ZrW3O8 (space group P-4m2) | HSE06 | calculated band gap 0.0 eV
Hg2SeTe (space group P3m1) | PBEsol+U | cell volume per atom 32 A^3/atom
rhombohedral CrTiSiN (space group R3m) | PBEsol | cell parameter a 2.901 angstrom | lattice parameter c 18.70 angstrom | D_calc 5.188 g/cm³ | average nearest-neighbor distance ⟨d_NN⟩ 2.124 angstrom | minimum first-shell distance around Cr 1.933 angstrom | longest Cr bond length in the first coordination shell 1.933 angstrom
orthorhombic Na3Fe2O4 (space group Cmcm) | r2SCAN | calculated E_CBM − E_VBM over the mesh k-points only (may exceed the true E_g, taken as 0 if below 0.1 eV) 0.53 eV
tetragonal PdPt (space group P4/mmm), constrained to the NiPt lattice | EAM (force field) | polycrystalline shear modulus in the Voigt-Reuss-Hill approximation 82.14 GPa | Young's modulus (Voigt–Reuss–Hill average) 232.6 GPa | single-crystal elastic constant C11 597.2 GPa | single-crystal elastic constant C12 357.6 GPa | single-crystal elastic constant C13 442.6 GPa | single-crystal elastic constant C33 473.1 GPa
trigonal MgGeN2 (space group P3m1), -1.5% (0001) biaxial strain | PBE0 | calculated band gap 2.2 eV [measured: MgGeN2 (Pna21): band gap = 4.28 eV (film, optical transmittance)]
trigonal ordered InSe0.625S0.375 (space group P3m1) | HSE06@PBE | calculated minimum vertical band gap 1.054 eV
VPb3 (space group Pm-3n) | SevenNet-l3i5 (machine-learned potential) | minimum optical phonon frequency ω_min at the Γ point (imaginary modes negative) -32.54 cm-1
Al4P3Sb (space group Cm), on the lattice of Ga4P3Sb | r2SCAN | minimum optical phonon frequency ω_min at the Γ point (imaginary modes negative) 74.76 cm-1
orthorhombic In2VPO8 (space group Amm2), +3.6% (001) biaxial strain | rev-vdW-DF2 | average electron effective mass 0.52 m_e
tetragonal ordered Ba0.5Ca0.5TiO3 (space group P4mm), constrained to the BaSrTi2O6 lattice | PBE | minimum optical phonon frequency ω_min at the Γ point (imaginary modes negative) -50.45 cm-1 | average ε_∞ 5.743 | static refractive index n(0) averaged over directions 2.396 | birefringence n_∥ − n_⊥ relative to the optic axis -0.156
trigonal In2GaN3 (space group P-3m1), (10-10) plane strained biaxially by +2.25%, remaining dimensions unchanged | PBE0@PBE | calculated band gap 1.8 eV
kappa-Co3AlC | PBEsol | heat of formation -0.3 eV/atom
orthorhombic Co7Zn5B3 (space group Pmma) | PBE | max. atomic spin moment m_s 0.000 Bohr magnetons
NaLaTi2O6 (space group I-42m), +2.4% biaxial strain in the (001) plane, other dimensions held | PBEsol | minimum optical phonon frequency ω_min at the Γ point (imaginary modes negative) -165.8 cm-1 | average ε_∞ 6.683 | static refractive index n(0) averaged over directions 2.585
NiCu (space group P-6m2) | PBEsol (remark: doubtful) | total magnetic moment per atom 0.1 μB/atom